Simulation summary

Formula & Space group & System & Method & Remark & Atomic volume [A^3/atom] & experimental value \\
\hline
barium tritelluride (BaTe3) & P-42_1m & +2.4% uniaxial deformation along [100] & DFT (PBE) & - & 36.1 & - \\
Mn3Cu3ZnAl5 & P4mm & - & DFT (PBEsol) & - & 12.7 & - \\
TiMoCo6 & P4/mmm & - & EAM (force field) & - & 12.5 & - \\
Si5C3 & P-43m & -3% biaxial strain in the (001) plane & non-SCC DFTB (tight binding) & - & 14.2 & - \\
K2MgCoF6 & P4/mmm & - & PBE+U & - & 13.6 & - \\
In2SSe2 & P-3m1 & +1% (0001) biaxial strain & r²SCAN+D3(BJ) & - & 25.1 & - \\
RuFe & Cm & +0.5% (001) biaxial strain & DFT (PBEsol) & doubtful & 11.8 & - \\
HfTiMoN3 & P3m1 & -1.5% (11-20) biaxial strain & DFT (PBEsol) & - & 10.0 & - \\
ScV2N2Cl & P-6m2 & - & optB88-vdW & - & 12.5 & - \\
lead metastannate (PbSnO3) & P4mm & - & WC & - & 14.1 & PbSnO3 (Fd-3m): volume = 15.39 Å³/atom (diffraction) \\
RuPb2TaO6 & Fm-3m & - & SevenNet-l3i5 (machine-learned potential) & - & 13.2 & - \\
ordered Si0.5Ge0.5 & P3m1 & - & vdW-DF2 & - & 24.0 & - \\
Ti3B2Si & P6_3/mmc & -0.8% (0001) biaxial strain & DFT (PBE) & - & 13.0 & - \\
silicon carbide (SiC) & P-6m2 & - & PBE+D3(BJ) & - & 8.9 & SiC (R3m): volume = 10.33 Å³/atom (diffraction) \\
Ta4WVC6 & P3m1 & -1.2% (0001) biaxial strain & DFT (PBE) & - & 10.6 & - \\
Si2GeO6 & C2 & - & DFT (PBE) & - & 13.6 & - \\
Ag2PbSnO4 & P-3m1 & at 4 GPa & DFT-LDA & - & 15.4 & - \\
rhombohedral bismuth & - & - & DFT-LDA & - & 34.0 & volume = 35.38 Å³/atom (diffraction) \\
Pt & Fm-3m & - & PW91 & - & 15.8 & volume = 15.09 Å³/atom (diffraction) \\
zinc oxide (ZnO) & - & +3% uniaxial deformation along [0001] & rigid-ion Morse (force field) & - & 11.7 & unstrained ZnO (P63mc): volume = 11.80 Å³/atom (diffraction) \\
Ta6CAsN4 & Pm & +3% uniaxial strain along [100] & MACE-MPA-0 (machine-learned potential) & - & 12.8 & - \\
ordered Ta0.25Nb0.75Si0.75Ge0.25 & Pm & - & vdW-DF-cx & - & 16.3 & - \\
aluminum (Al) & - & at 8 GPa & DFT (PBEsol) & - & 14.9 & Al (Fm-3m) at ambient pressure: volume = 16.60 Å³/atom (diffraction) \\
2H-silver gallium oxide & - & -1.2% (0001) biaxial strain & DFT (PBE) & - & 12.3 & unstrained AgGaO2 (Pna21): volume = 13.59 Å³/atom (293 K, diffraction) \\
1T-niobium diselenide & - & -1.5% (0001) biaxial strain & GFN1-xTB (tight binding) & - & 16.9 & unstrained NbSe2 (P-6m2): volume = 21.56 Å³/atom (diffraction) \\
GaAlP2 & Cm & +2.4% uniaxial strain along [010] & DFT (r2SCAN) & - & 20.6 & - \\
ZrW5N6 & C2/m & - & DFT (PBE) & - & 11.1 & - \\
cubic strontium fluoride & Fm-3m & - & PET-MAD-S 1.6+D3(BJ) (machine-learned potential) & - & 16.1 & volume = 15.54 Å³/atom (diffraction) \\
Ta3WMo2 & Amm2 & -0.75% uniaxial strain along [010] & EAM (force field) & - & 16.7 & - \\
Cd6S3Se2Te & Cm & - & Stillinger-Weber (force field) & - & 27.2 & - \\
tetragonal scheelite bismuth vanadate & - & - & DFT (PBE) & - & 13.1 & BiVO4 (Pbcn): volume = 13.51 Å³/atom (diffraction) \\
MoGeSi & Fdd2 & - & DFT (PBEsol) & - & 14.1 & - \\